Calculated properties

In experiments on InGaO3 (β-Ga2O3 type, C2/m), the band gap is 3.3 eV (approximate). With hybrid DFT (HSE06), we obtain for InGaO₃ [Pna2₁, no. 33] a calculated energy gap of 3.27 eV.
Calculations on LiCuIn₂S₄ [I4̄, no. 82] with HSE06 with spin-orbit coupling yield a calculated energy gap of 2.02 eV.
Measurements on Pd17Se15 (Pm-3m) find a band gap of 0 eV (a metal, no gap). With DFT (LDA), we obtain for palladseite (Pd₁₇Se₁₅) a calculated energy gap of 0.00 eV.
With hybrid DFT (HSE06), we obtain for LiInSeS [C2/m, no. 12] a calculated energy gap of 2.57 eV.